| formula | symmetry | system | observed | theory | calculated band-gap energy [eV] |
|---|---|---|---|---|---|
| ordered YSb0.2As0.8 | Immm, #71 | - | - | HSE06 | 0.00 |
| BaSr2BN3 | P4/mmm, #123 | - | - | rSCAN | 0.34 |
| HfCu2BaS4 | I222, #23 | +1.2% [100] uniaxial strain | - | DD-RSH-CAM | 3.00 |
| MgCu5 | R32, #155 | - | - | HSE06 | 0.00 |
| HfTaNi4Si4 | Cmmm | at 5 GPa | - | HSE06 | 0.00 |
| In2Al5Sb4As3 | R3m | - | - | GW (G0W0@PBEsol) | 1.06 |
| double perovskite NbLa2LiO6 | - | - | - | HSE06 | 5.09 |
| NS2O | P-1 | at 4 GPa | - | DD-r²SCANH | 3.11 |
| Al3Zn | P-6m2, #187 | - | - | HISS | 0.00 |
| In2Ir | C2/m, #12 | - | - | HISS | 0.00 |
| Rb3SbTe3 | R3m, #160 | constrained to the Cs3SbTe3 lattice | - | GW (G0W0@r²SCAN) | 2.40 |
| gallium bismide (GaBi) | P4/nmm, #129 | constrained to the InBi lattice | - | r²SCAN-L | 0.00 |
| IrPbNaH6 | F-43m, #216 | - | - | r2SCAN | 2.33 |
| LaY2Cd | P4/mmm | on the lattice of LaY2In | - | r2SCAN | 0.00 |
| ordered In0.5Ga0.5N | R3m, #160 | under biaxial strain of +2% in the (0001) plane, other dimensions fixed | In0.5Ga0.5N (alloy, wurtzite, P63mc): band gap 1.75 eV (film, 295 K, optical absorption) | r²SCAN0 | 2.02 |
| molybdenum monocarbide (MoC) | Cmcm, #63 | at a pressure of 8 GPa | MoC (phase not stated) at ambient pressure: band gap 0 eV (a metal, no gap) | r²SCAN+SOC | 0.00 |
| Ir3Ru2NiSc6 | C2/m, #12 | +3% [010] uniaxial strain | - | HSE06 | 0.00 |
| RbCaSbI6 | P312 | -0.75% biaxial strain in the (0001) plane | - | DD-r²SCANH | 4.17 |
| ordered ZnSe0.5Te0.5 | R3m, #160 | under biaxial strain of +3% in the (0001) plane, other dimensions fixed | unstrained ZnSe0.5Te0.5 (alloy, F-43m): band gap 2.12 eV | r2SCAN | 0.96 |
| Ba2AuN | R-3m | - | - | MS2 | 0.56 |
| Ga2AlNAs2 | Imm2, #44 | uniaxial ε_[100] = +2.25%, ε⊥ = 0 | - | M08-SO | 2.56 |
| YScAl2N4 | P2/m | +2.4% biaxial strain in the (001) plane | - | GW (G0W0@r²SCAN) | 1.57 |
| AlW2 | I4/mcm, #140 | constrained to the Nb2Al lattice | - | HSE06 | 0.00 |
| BiCu2CsCl6 | R-3, #148 | -2% [0001] uniaxial strain | - | RS-DDH | 4.53 |